Calculated properties

- Al₂CS (R3m): SevenNet-l3i5+D3(BJ) (machine-learned potential) volume 15 Å³ per atom
- indium gallium aluminum arsenide InGaAlAs₃ (P3m1): PET-MAD-S 1.6 (machine-learned potential) volume 25 Å³ per atom
- zirconium tin selenide ZrSnSe₄ (P2/m): LDA volume 24 Å³ per atom
- Cs₃BrI₂ (C2/m), +2% biaxial strain in the (010) plane: SevenNet-l3i5+D3(BJ) (machine-learned potential) volume 46 Å³ per atom
- Ag3Cu3Al2 (R-3m), -3.6% biaxial strain in the (0001) plane: MACE-MPA-0 (machine-learned potential) volume 14 Å³ per atom
- NbSi₃C₂Ge₂ (P3m1): rev-vdW-DF2 volume 15 Å³ per atom
- CsCl-type MgAg: MACE-MPA-0 (machine-learned potential) volume 18 Å³ per atom [measured: volume = 18.16 Å³/atom (diffraction)]
- molybdenum titanium niobium nitride MoTi₃NbN₅ (I4mm): r2SCAN volume 10 Å³ per atom
- indium silver bromide InAgBr₂ (R3m), at 1 GPa: PBEsol volume 33 Å³ per atom
- CdZn₃Se₂Te₂ (Pm), -2.4% biaxial strain in the (001) plane: SevenNet-0 (machine-learned potential) volume 27 Å³ per atom
- sodium iridium oxide Na₄IrO₄ (I4/m): PBEsol volume 13 Å³ per atom
- CoPt₃GeSi₃ (Pm), at 4 GPa: PBE volume 14 Å³ per atom
- tantalum arsenide Ta₃As₅ (Pmmm), at 4 GPa: PET-MAD-S 1.6 (machine-learned potential) volume 17 Å³ per atom
- Sn₂Si₃Ge₄C (P3m1), at 8 GPa: PBE volume 20 Å³ per atom
- Nb5Al2C3 (R-3m), +1.5% biaxial strain in the (0001) plane: PET-OMAD-S (machine-learned potential) volume 14 Å³ per atom
- zirconium titanium sulfide ZrTiS₄ (P4/nbm): MACE-MPA-0+D3(BJ) (machine-learned potential) volume 19 Å³ per atom